crystal, symmetry, system, theory, remark, highest Γ-point phonon frequency [cm-1], expt.
Li2TiN2, P-3m1, +2.4% uniaxial strain along [1-100], r2SCAN meta-GGA, without LO-TO splitting, 688, -
ordered InP₀.₂₅As₀.₇₅, P-4m2, -, r2SCAN meta-GGA, without LO-TO splitting, 305, -
ordered Mg₁.₅Hg₀.₅PbS₃, P3m1, -, r2SCAN meta-GGA, without LO-TO splitting, 360, -
TiO2-II, Pbcn, -, DFT (PBEsol), without LO-TO splitting, 806, "TiO2 (rutile, P42/mnm): highest zone-centre phonon = 826 cm⁻¹ (Raman-active B2g mode)"
Ba3 O7 Ti2, Fmm2, pressure: 5 GPa, r2SCAN meta-GGA, without LO-TO splitting, 638, -
Ga2 Na2 O1 Se3, C2, -, DFT (PBEsol), without LO-TO splitting, 602, -
4H-gold, -, -, PET-MAD-S 1.6 (machine-learned potential), without LO-TO splitting, 131, -
Zn2AlBiO6, R3, -, MACE-MPA-0 (machine-learned potential), without LO-TO splitting, 566, -
beta-indium monoselenide, -, -, optB88-vdW, without LO-TO splitting, 215, highest zone-centre phonon = 227 cm⁻¹ (micro-Raman at room temperature)
B1 In1 Ir1 Ni2, P4/mmm, -, PET-OMat-S (machine-learned potential), without LO-TO splitting, 693, -
ordered Mg₀.₅Cd₀.₂₅Zn₀.₂₅O, I-42m, under biaxial strain of +2.4% in the (001) plane, DFT (PBEsol), without LO-TO splitting, 514, -
Cu1 Ni2 Y2, Immm, -, HSE06 hybrid DFT, without LO-TO splitting, 200, -
Nb1 Ta2 W5, P-4m2, -, DFT (PBEsol), without LO-TO splitting, 249, -
SnGeSi, P3m1, "+2% biaxial strain in the (0001) plane, other dimensions held", GFN1-xTB (tight binding), without LO-TO splitting, 420, -
TiS₂ (titanium(IV) sulfide), P4₂/mnm, -, optB86b-vdW, without LO-TO splitting, 401, -
zinc-blende ZnS, -, -, BLYP+D3(BJ), without LO-TO splitting, 279, highest zone-centre phonon = 277 cm⁻¹ (Raman scattering at room temperature)